Compound, Symmetry, Case, Functional, Result, experiment
TlAlSe2, I4/mcm, -, HSE, volume 26.8 Å^3/atom, -
Rh2CoIn, Fm-3m, -, r²SCAN, calculated density 10.75 g/cm³; decomposition energy (negative if stable) 98 meV/atom; cohesive energy Ec 4.67 eV atom⁻¹, -
UCr2B6, Immm, -, r²SCAN, magnetic moment 0.00 μB/atom, -
U2O11AsP, I-4m2, -, r²SCAN, volume 19.3 Å^3/atom, -
Sn4TlCs3, Cmcm, -, GGA-PBE, magnetic moment 0.00 μB/atom, -
MnO2, Fd-3m, -, GGA-PBE, volume 11.0 Å^3/atom, MnO2 (P42/mnm): volume = 9.24 Å³/atom (diffraction)
NdLiO2, R-3m, -, r²SCAN, formation energy -2.84 eV atom⁻¹, -
ReW2TlTe3, P2_1/m, without spin polarization, r²SCAN, volume 26.7 Å^3/atom, -